Calculated properties

Task: estimate the r²SCAN result for smithsonite (ZnCO<sub>3</sub>).
Answer: volume 9.3 Å³ per atom
Experiment gives it a volume of 9.39 Å³/atom (diffraction).

Q: What does r²SCAN give for RbNbF<sub>6</sub> (No. 148)?
A: The volume is 16.2 Å³ per atom.